Simulation summary

[r²SCAN] Sc2CoIn8 in P4/mmm: a = 4.480 angstrom, c lattice constant = 11.82 angstrom, density = 7.474 g/cm^3, mean nearest-neighbor separation = 2.929 angstrom
[HSE] wurtzite-kesterite Ag2ZnSiS4, +1.5% [010] uniaxial strain: a = 6.419 angstrom, unit-cell edge length b = 6.699 angstrom, c lattice constant = 10.14 angstrom, density = 4.280 g/cm^3, mean nearest-neighbor separation = 2.264 angstrom, shortest center-to-vertex distance in the Si coordination polyhedron = 2.128 angstrom [measured: unstrained Ag2ZnSiS4 (monoclinic, Pc): density = 4.366 g/cm³ (calculated from X-ray cell)]
[GGA-PBEsol] BaEuCu2Se2F2 in P4mm, biaxially strained by -1% in the (001) plane: a = 4.023 angstrom, c lattice constant = 8.946 angstrom, density = 7.022 g/cm^3, mean nearest-neighbor separation = 2.491 angstrom, shortest center-to-vertex distance in the F coordination polyhedron = 2.462 angstrom, distance from F to its farthest first-shell neighbor = 2.845 angstrom
[GGA-PBEsol] zinc-blende manganese telluride, biaxially strained by +0.75% in the (111) plane: a = 6.258 angstrom, density = 4.947 g/cm^3, mean nearest-neighbor separation = 2.707 angstrom, shortest center-to-vertex distance in the Te coordination polyhedron = 2.707 angstrom, distance from Te to its farthest first-shell neighbor = 2.711 angstrom, strain component in the direction normal to (111) = -0.728 % [measured: unstrained MnTe (hexagonal, P63/mmc): density = 6 g/cm³ (298 K); unstrained MnTe (α, zinc blende, F-43m): a = 6.338 Å (298 K)]
[HSE] zinc sulphide in P3m1, at 6 GPa: a = 3.749 angstrom, c lattice constant = 67.36 angstrom, density = 4.342 g/cm^3, mean nearest-neighbor separation = 2.296 angstrom, shortest center-to-vertex distance in the S coordination polyhedron = 2.295 angstrom, distance from S to its farthest first-shell neighbor = 2.299 angstrom [measured: ZnS (wurtzite, P63mc) at ambient pressure: density = 4.088 g/cm³]
[r2SCAN+D3(BJ)] C10H4Br4N2 in Cc, at 2 GPa: a = 7.627 angstrom, unit-cell edge length b = 19.77 angstrom, c lattice constant = 7.859 angstrom, density = 2.920 g/cm^3, mean nearest-neighbor separation = 1.345 angstrom, shortest center-to-vertex distance in the Br coordination polyhedron = 1.893 angstrom [measured: C10H4Br4N2 (Cc): a = 8.111, b = 20.376, c = 8.266 Å (110 K, X-ray diffraction, on the paper's own axes)]
[r²SCAN] WMoP2As2 in Cm, biaxially strained by +0.75% in the (010) plane: a = 11.59 angstrom, unit-cell edge length b = 3.200 angstrom, c lattice constant = 5.184 angstrom, density = 8.493 g/cm^3, mean nearest-neighbor separation = 2.363 angstrom, shortest center-to-vertex distance in the As coordination polyhedron = 2.301 angstrom
[r2SCAN+D3(BJ)] C14H14N4O4 in P-1: a = 4.635 angstrom, unit-cell edge length b = 8.604 angstrom, c lattice constant = 8.862 angstrom, density = 1.524 g/cm^3, mean nearest-neighbor separation = 1.135 angstrom, shortest center-to-vertex distance in the N coordination polyhedron = 1.253 angstrom
[HSE] hexagonal yttria in P-3m1, -1% [11-20] uniaxial strain: a = 3.657 angstrom, c lattice constant = 5.848 angstrom, density = 5.587 g/cm^3, mean nearest-neighbor separation = 2.257 angstrom, shortest center-to-vertex distance in the O coordination polyhedron = 2.188 angstrom, distance from O to its farthest first-shell neighbor = 2.608 angstrom [measured: unstrained Y2O3 (bcc, Ia-3): density = 5.03 g/cm³]
[r²SCAN] Pb7STe6 in R-3m: a = 4.565 angstrom, c lattice constant = 78.19 angstrom, density = 7.938 g/cm^3, mean nearest-neighbor separation = 3.212 angstrom, shortest center-to-vertex distance in the Pb coordination polyhedron = 3.056 angstrom, distance from Pb to its farthest first-shell neighbor = 3.263 angstrom
[HSE06+D3] C4H6N6O3 in C2/c, +2.4% biaxial strain in the (001) plane: a = 13.06 angstrom, unit-cell edge length b = 8.942 angstrom, c lattice constant = 7.020 angstrom, density = 1.660 g/cm^3, mean nearest-neighbor separation = 1.144 angstrom, shortest center-to-vertex distance in the O coordination polyhedron = 0.991 angstrom [measured: C4H6N6O3 (C2/c): a = 12.844, b = 8.919, c = 6.988 Å (100 K, X-ray diffraction, on the paper's own axes)]
[r²SCAN] Sn3Si2 in R-3m, at 0.5 GPa: a = 4.315 angstrom, c lattice constant = 52.97 angstrom, density = 4.810 g/cm^3, mean nearest-neighbor separation = 2.553 angstrom, shortest center-to-vertex distance in the Si coordination polyhedron = 2.344 angstrom, distance from Si to its farthest first-shell neighbor = 2.628 angstrom
[r2SCAN+D3(BJ)] InGa5Te3Se3 in Cm: a = 17.15 angstrom, unit-cell edge length b = 3.968 angstrom, c lattice constant = 10.41 angstrom, density = 5.239 g/cm^3, mean nearest-neighbor separation = 2.512 angstrom, interaxial angle β in the conventional cell = 104.3 deg
[HSE06+D3] Zr2Sn2S5Se3 in P3m1, at 2 GPa: a = 3.671 angstrom, c lattice constant = 23.32 angstrom, density = 4.984 g/cm^3, mean nearest-neighbor separation = 2.579 angstrom, shortest center-to-vertex distance in the Se coordination polyhedron = 2.651 angstrom, distance from Se to its farthest first-shell neighbor = 2.670 angstrom
[HSE06+D3] Hf3PtSe8 in P1, biaxially strained by -1% in the (001) plane: a = 7.263 angstrom, unit-cell edge length b = 7.282 angstrom, c lattice constant = 11.60 angstrom, density = 7.765 g/cm^3, mean nearest-neighbor separation = 2.575 angstrom, shortest center-to-vertex distance in the Se coordination polyhedron = 2.512 angstrom
[r²SCAN] Fe7Ge in I4/mmm: a = 3.525 angstrom, c lattice constant = 15.63 angstrom, density = 7.924 g/cm^3, mean nearest-neighbor separation = 2.493 angstrom
[r²SCAN] TiNbRu3Al3 in Pmm2: a = 3.173 angstrom, unit-cell edge length b = 4.277 angstrom, c lattice constant = 8.714 angstrom, density = 7.370 g/cm^3, mean nearest-neighbor separation = 2.574 angstrom
[r2SCAN+D3(BJ)] OF2 in I41/amd, at 0.5 GPa (remark: doubtful): a = 6.921 angstrom, c lattice constant = 7.256 angstrom, density = 2.064 g/cm^3, mean nearest-neighbor separation = 1.417 angstrom, average F-site bond length (first coordination sphere) = 1.417 angstrom
[HSE] CaSn2S3 in P-3m1: a = 4.095 angstrom, c lattice constant = 10.10 angstrom, density = 4.230 g/cm^3, mean nearest-neighbor separation = 2.886 angstrom
[rev-vdW-DF2] Ag2SbF8 in C2/m: a = 9.633 angstrom, unit-cell edge length b = 7.766 angstrom, c lattice constant = 4.475 angstrom, density = 4.970 g/cm^3, mean nearest-neighbor separation = 2.034 angstrom, interaxial angle β in the conventional cell = 102.3 deg
[r2SCAN+D3(BJ)] C6H6N2OS2 in P21, at 1 GPa: a = 8.915 angstrom, c lattice constant = 9.873 angstrom, density = 1.727 g/cm^3, mean nearest-neighbor separation = 1.213 angstrom, shortest center-to-vertex distance in the H coordination polyhedron = 1.012 angstrom, distance from H to its farthest first-shell neighbor = 1.083 angstrom
[HSE] Ag2SnSe2Te in Cmc21, at 1 GPa: a = 12.84 angstrom, unit-cell edge length b = 7.584 angstrom, c lattice constant = 7.229 angstrom, density = 5.851 g/cm^3, mean nearest-neighbor separation = 2.593 angstrom, shortest center-to-vertex distance in the Ag coordination polyhedron = 2.633 angstrom
[r²SCAN] Pd2TeSeS2 in P1, biaxially strained by +1% in the (001) plane: a = 8.271 angstrom, unit-cell edge length b = 8.274 angstrom, c lattice constant = 9.947 angstrom, density = 5.798 g/cm^3, mean nearest-neighbor separation = 2.342 angstrom, shortest center-to-vertex distance in the Te coordination polyhedron = 2.434 angstrom
[GGA-PBEsol] Mn3Co3Ni2 in Immm: a = 2.922 angstrom, unit-cell edge length b = 3.868 angstrom, c lattice constant = 15.40 angstrom, density = 8.758 g/cm^3, mean nearest-neighbor separation = 2.399 angstrom, shortest center-to-vertex distance in the Mn coordination polyhedron = 2.377 angstrom